r2SCAN predicts that Be₈MoMg₇Si₁₆P₃₂ (space group I4̄) has a formation energy of -0.40 eV per atom. r2SCAN predicts that Sr₄Al₂O₈ (space group P2₁/c) has a density of 4.29 g/cm³, an energy above competing phases of 106 meV/atom and a cohesive energy of 5.52 eV/atom. r²SCAN+rVV10 gives Cu4In3AlSe8 (space group P1) a calculated band gap of 0.34 eV. When CuIn0.75Al0.25Se2 (alloy, I-42d) is measured, the band gap is 1.25 eV (film, long-wavelength edge of solar-cell quantum efficiency). HSE06 predicts that PbY₂O (space group P4/nmm) has a calculated band gap of 0.00 eV. r2SCAN predicts that Pt2InBi (space group P-6m2) has a shear modulus of 40 GPa and a Young's modulus of 108 GPa. PBEsol gives MgTb₂Ge₂ (space group P4/mbm) (remark: 4f levels left out) a calculated band gap of 0.00 eV. r2SCAN gives TlZnPO4 (space group P21) a volume of 15.0 Å³ per atom. HSE06 (on a learned potential's structures, which DFT didn't relax again where its forces were small, with any size correction from that potential's own relaxations, and in HSE06's lattice) predicts that inverse spinel zinc orthostannate (space group Imma) has a migration barrier for interstitial H along the easiest path, by HSE06 of 0.209 eV. r2SCAN predicts that BiKTe₂ (space group R3̄m) has a shear modulus of 17 GPa and a Young's modulus of 42 GPa. r²SCAN+rVV10 gives AuSn5Se4 (space group I4/m) a shear modulus of 26 GPa and a Young's modulus of 69 GPa. r2SCAN gives ScTi3As2 (space group I4mm) a density of 5.55 g/cm³, an energy above competing phases of 14 meV/atom, a cohesive energy of 4.99 eV/atom and a states at Fermi level of 0.57 per eV per atom. r²SCAN+rVV10 predicts that V₂NbTe₆ (space group C2/m) has a formation energy of -0.48 eV per atom. r²SCAN+rVV10 predicts that Sr2Zn3(PO4)2(TeO3)2 (space group P21/c) has a shear modulus of 37 GPa and a Young's modulus of 95 GPa. r2SCAN predicts that Th₃Ge₂ (space group P4/mbm) has a volume of 26.6 Å³ per atom. As measured, it has a volume of 26.51 Å³/atom (diffraction). r2SCAN predicts that VMg₂O₄Cl (space group Pbcm) has a calculated least direct gap of 3.45 eV. HSE06 predicts that Ta₂SrCs₂O₇ (space group I4/mmm) has a calculated band gap of 3.57 eV.